crystal, space group, system, theory, remark, result, measured
ordered NbAs0.5P0.5(010) surface, Imm2, 6.9-Å-thick slab, LDA, -, density of states within about 0.2 eV of the Fermi level 0.600 states/eV per atom, -
Ti2Co3Al3, R3m, "(11-20) surface, 6.9 Å film", PET-OMat-S (machine-learned potential), -, surface energy 1.34 J/m², -
zinc-blende SiGe, F-43m, "(110) surface, 9.9 Å film, hydrogen-capped", LDA, -, electron affinity 3.26 eV, -
ordered Ga0.75Al0.25N, Pmc21, "point defect Mg_Al, 1 in every 4 substituted", LDA, doubtful, net spin moment of the cell 0.458 μB; largest spin moment on one atom 0.095 μB, -
ordered Sn0.5Ge0.25Si0.25, P3m1, -, PET-OMAD-S (machine-learned potential), without LO-TO splitting, highest zone-center phonon 319 cm⁻¹, -
Ru4HfSrSi4(010) surface, C2/m, 8.3-Å-thick slab, PBEsol, -, work function 4.29 eV, -
SnSi9, Cm, -, PBEsol, -, volume 21.3 Å³ per atom, -
matlockite (PbFCl), P4/nmm, "(100) surface, 10.2 Å film", GLLB-SC, -, computed smallest direct gap 6.211 eV, "bulk PbFCl (P4/nmm): band gap 5.2 eV (single crystal, reflection spectroscopy)"
ordered Si0.5Sn0.5, R3m, -, r2SCAN, -, density of states within about 0.4 eV of the Fermi level 0.085 states/eV per atom, -
ZrHf2Se6, C2/m, "ultrathin sheet, number of layers: 1", GLLB-SC, -, computed band gap 1.17 eV, -
ordered Ge0.875Si0.125, Amm2, "point defect B_Si, 1 in every 4 substituted", PBEsol, doubtful, substitution energy 0.82 eV, -
ordered HgSe0.75S0.25, P-43m, -, AM05, doubtful, shear modulus (Hill average) 11.24 GPa; Young's modulus (Hill average) 31.42 GPa; Poisson's ratio (Hill average) 0.398; longitudinal speed of sound in a polycrystal 2.947 km/s; transverse speed of sound in a polycrystal 1.213 km/s; elastic Debye temperature 132.9 K, -
SiO2(010) surface, Pna21, 17.8-Å-thick slab, r2SCAN, -, computed band gap 4.54 eV, "bulk SiO2 (amorphous, fused silica): band gap 9.0 eV (298 K)"
B19 IrW(100) surface, -, 13.3-Å-thick slab, r2SCAN, -, mean distance to the nearest neighbour 2.660 Å; distance between the film's outermost nuclei 11.09 Å; shortest distance between two atoms 2.633 Å, -
SnGeSi8, P1, -, r2SCAN, -, hole mass (harmonic mean over directions) 0.202 m_e, -
cubic SnBaO3, Pm-3m, "point defect Au_Ba, Au doping level: 12.5%", r2SCAN, doubtful: the result may have an error that comes from the set-up or the analysis, mean distance from the doped site to its 12 nearest neighbours 2.905 Å, -
Fe2CoNi, P4/mmm, "(110) surface, 8.2 Å film", LDA, doubtful, spin polarisation near the Fermi level -62.06 %, -
NiTiSi2(100) surface, Pmn21, 9.5-Å-thick slab, PBEsol, -, density of states within about 0.2 eV of the Fermi level 0.487 states/eV per atom, -
NbS2, P63mc, "ultrathin sheet, 4-layer-thick film", PBE+D3(BJ), -, density of states within about 0.2 eV of the Fermi level 0.569 states/eV per atom, -
CrTiS4, P2/m, "ultrathin sheet, 2-layer-thick film", HSEsol, -, largest spin moment on one atom 2.793 μB, -
NiCoSi2, Pmc21, "point defect Sn_Si (next to 4 Co, 2 Ni and 2 Si), 1 in every 16 substituted", PBEsol, -, density of states within about 0.4 eV of the Fermi level 0.336 states/eV per atom, -
YNbO4, P21, "neutral Li interstitial, 24-atom cell", PBEsol, "doubtful: the moment doesn't fit the electron count, so bands are partly filled on this k-mesh", net spin moment of the cell 0.770 μB; largest spin moment on one atom 0.207 μB, -
rock-salt PbSe, Fm-3m, "(110) surface, 13.2 Å film", HSE06, -, computed smallest direct gap 1.491 eV, "bulk PbSe (rocksalt, Fm-3m): smallest direct gap 0.29 eV (300 K, direct)"
SnPbI6, R3, "ultrathin sheet, number of layers: 1", r2SCAN+D3(BJ), -, ionization energy 6.45 eV, -